Computed values

formula & space group & system & theory & remark & work function [eV] & observed \\
\hline
TiS & - & film, in (101̄0) orientation,, ≈8-Å-thick layer & revPBE & - & 3.77 & - \\
fcc Li & - & (110) face, slab thickness = 10.7 Å & DFT-r2SCAN & - & 2.92 & Li (Im-3m): work function 2.9 eV \\
TaNbC2 & R-3m & (10-10) surface, 4.6 Å film & DFT-PBE & - & 4.39 & - \\
Ag₃Au & - & film, in (111) orientation,, ≈7-Å-thick layer & DFT-PBEsol & - & 4.82 & - \\
Cd₃SSe₂ & No. 164 & (112̄0) face, slab thickness = 5.9 Å & DFT-PBEsol & - & 5.00 & - \\
Ag2NiSn & Pmn21 & (100) surface, 9.1 Å film & DFT-PBEsol & - & 4.60 & - \\
Ta & No. 229 & (110) face, slab thickness = 7.0 Å & DFT-PBE & - & 4.97 & work function 4.95 eV (bcc, single crystal, (110) face) \\
FeCoNi & No. 107 & (110) face, slab thickness = 6.9 Å & DFT-PBEsol & - & 4.69 & - \\
Mg5Pb & P-62m & (10-10) surface, 4.8 Å film & DFT (LDA) & - & 3.65 & - \\
VSnS₄ & No. 12 & nanosheet, layer count 1 & DFT (LDA) & - & 6.07 & - \\
Bi₂Sb₂SeTe₅ & - & neutral tellurium on the bismuth site in a sheet, 20 atoms per supercell & DFT-PBEsol & doubtful & 4.57 & - \\
Zn & Fm-3m & (001) surface, 3.8 Å film & DFT-PBEsol & - & 4.20 & Zn (P63/mmc): work function 4.2 eV (photoelectric emission) \\
ordered TaAs₀.₅P₀.₅ & No. 44 & (010) face, slab thickness = 6.8 Å & DFT-PBE & - & 4.54 & - \\
Ti₂VCN₂ & No. 71 & (010) face, slab thickness = 6.2 Å & DFT-PBEsol & - & 3.45 & - \\
hexagonal close-packed Tc & - & (101̄0) face, slab thickness = 4.7 Å & vdW-DF & - & 4.15 & Tc (P63/mmc): work function 4.88 eV (polycrystal) \\
Nb₂Cr₂CN & No. 99 & (110) face, slab thickness = 8.6 Å & DFT-PBEsol & doubtful & 4.20 & - \\
Ta2NbC2Si & I4mm & (110) surface, 4.4 Å film & r2SCAN+rVV10 & - & 4.35 & - \\
ordered InP₀.₅Sb₀.₅ & No. 166 & (112̄0) face, slab thickness = 8.0 Å & DFT-PBEsol & - & 4.16 & - \\
TaNbN & No. 156 & (112̄0) face, slab thickness = 6.2 Å & DFT-PBEsol & - & 3.69 & - \\
BeSiCTe & No. 160 & nanosheet, 3 ML & DFT (LDA) & doubtful & 5.18 & - \\
ZrMoN₂ & No. 187 & (112̄0) face, slab thickness = 7.5 Å & rev-vdW-DF2 & - & 3.94 & - \\
AgCu & - & film, in (001) orientation,, ~9 Å thick, outermost Ag replaced by Ir & DFT-PBEsol & - & 5.48 & - \\
CrWB₂ & No. 38 & (010) face, slab thickness = 9.1 Å & DFT-PBE & doubtful & 4.67 & - \\
ScGaS3 & P3m1 & sheet, 2 layers & DFT (LDA) & doubtful & 3.89 & - \\